Experiment gives unstrained PbSe (Fm-3m) a band gap of 0.15 eV (12 K, laser emission).
Q: What does DFT-PBE give for clausthalite (PbSe) (-3% uniaxial strain along [111], other dimensions held)?
A: The calculated band gap is 0.16 eV.

Q: What does DFT (LDA) give for monoclinic W6C5 (C2/m, no. 12) (+0.5% uniaxial strain along [100])?
A: The lattice constant a is 5.274 Å, the lattice constant b is 9.077 Å, the lattice constant c is 5.221 Å, the density is 16.39 g/cm³, the mean distance to the nearest neighbour is 2.134 Å and the shortest distance from W to its first shell of neighbours is 2.112 Å.

As measured, HfO2 (P21/c) has a shear modulus of 109.2 GPa (powder, sonic resonance at room temperature). As measured, HfO2 (monoclinic, P21/c) has a Young's modulus of 240 GPa (298 K).
Q: What does PET-OMat-S (machine-learned potential) give for HfO2 (P42/nmc)?
A: The shear modulus (Hill average) is 55.25 GPa, the Young's modulus (Hill average) is 150.1 GPa, the elastic constant C11 is 366.8 GPa, the elastic constant C12 is 224.5 GPa, the elastic constant C13 is 54.82 GPa and the elastic constant C33 is 270.0 GPa.

In the lab, unstrained Si3N4 (cubic spinel, Fd-3m) shows a band gap of 4.8 eV (powder, soft X-ray absorption and emission spectroscopy).
Q: What does PBE0 give for willemite-II Si3N4 (-1.5% biaxial strain in the (001) plane)?
A: The calculated smallest direct gap is 6.490 eV.

Q: What does SevenNet-0 (machine-learned potential) give for cubic Ge5HfN8 (F-43m, no. 216) (remark: without LO-TO splitting)?
A: The highest zone-center phonon is 891 cm-1.

Q: What does DFT-PBE give for trigonal AlB5N6 (P31m, no. 157)?
A: The formation energy is -1.10 eV/atom.

Q: What does PBE+D3(BJ) give for tetragonal BaBiS2F (P4/nmm, no. 129)?
A: The hole mass (harmonic mean over directions) is 0.818 m_e.

Task: estimate the DFT-PBE result for hexagonal MoN (P63/mmc, no. 194) (+1.5% shear strain between [11-20] and [1-100]).
Answer: mean distance to the nearest neighbour 2.161 Å, shortest distance from N to its first shell of neighbours 2.144 Å and longest distance from N to its first shell of neighbours 2.218 Å

Task: estimate the rVV10 result for CuZnO2 (P21/m).
Answer: volume 11.6 Å³/atom

Task: estimate the DFT-PBE result for BiScO3 (Pm-3m).
Answer: calculated band gap 0.70 eV

Task: estimate the GW (G0W0@PBEsol) result for tetragonal AlTaO4 (I-4m2, no. 119).
Answer: calculated band gap 4.12 eV

Task: estimate the PET-OMat-S (machine-learned potential) result for trigonal Sn2PbSeTe2 (P3m1, no. 156).
Answer: elastic constant C44 17.07 GPa, Poisson's ratio (Hill average) 0.299, longitudinal speed of sound in a polycrystal 2.661 km/s, transverse speed of sound in a polycrystal 1.424 km/s and elastic Debye temperature 148.9 K

Q: What does DFT (r2SCAN) give for alpha-Ga2O3 (R-3c, no. 167) (+2.4% biaxial strain in the (0001) plane, other dimensions held)?
A: The mean distance to the nearest neighbour is 1.960 Å, the shortest distance from Ga to its first shell of neighbours is 1.960 Å and the longest distance from Ga to its first shell of neighbours is 2.107 Å.

Q: What does DFT (r2SCAN) give for hexagonal MoReS4 (P-6m2, no. 187)?
A: The density of states within about 0.2 eV of the Fermi level is 0.547 states/eV per atom.

Task: estimate the GFN1-xTB (tight binding) result for Ge7Si3 (R3m) (+1.5% biaxial strain in the (0001) plane).
Answer: volume 24.1 Å³/atom

Q: What does DFT (LDA) give for CsIn4Se3 (P4/mmm)?
A: The formation energy is -0.30 eV/atom.

Q: What does DFT-PBE give for hexagonal W3Mn3Pt2 (P-6m2, no. 187) (+3% biaxial strain in the (11-20) plane, other dimensions held)?
A: The calculated band gap is 0.00 eV.

Task: estimate the DFT-PBE result for trigonal CdHg2SeTe2 (P3m1, no. 156) (remark: without LO-TO splitting).
Answer: highest zone-center phonon 156 cm-1

Q: What does DFT-PBEsol give for tetragonal Sr2ZnN2 (I4/mmm, no. 139) (-1% biaxial strain in the (100) plane)?
A: The energy relative to the unstrained cell is 2.099 meV/atom and the mean in-plane stress, positive in tension is -1.757 GPa.

Q: What does DFT-PBEsol give for rhombohedral YNbCS (R3m, no. 160) (at 1.5 GPa)?
A: The density of states within about 0.2 eV of the Fermi level is 0.273 states/eV per atom and the mean Fermi velocity is 3.501 10⁵ m/s.

Task: estimate the DFT (r2SCAN) result for W3MoSi8 (P2/m) (+3% biaxial strain in the (010) plane).
Answer: density of states within about 0.4 eV of the Fermi level 0.120 states/eV per atom, energy relative to the unstrained cell 40.55 meV/atom and mean in-plane stress, positive in tension 15.04 GPa

Q: What does DFT (LDA) give for hexagonal WReS2Se2 (P-6m2, no. 187) (+1.6% biaxial strain in the (11-20) plane)?
A: The density of states within about 0.2 eV of the Fermi level is 0.392 states/eV per atom.

Task: estimate the DFT-PBE result for orthorhombic TiSi (Cmmm, no. 65) (+2.4% biaxial strain in the (100) plane).
Answer: volume 15.1 Å³/atom

Task: estimate the DFT-PBEsol result for tetragonal Pb2ZrTiO6 (P4mm, no. 99) (+2.4% biaxial strain in the (110) plane) (remark: doubtful).
Answer: electron effective mass 0.73 m_e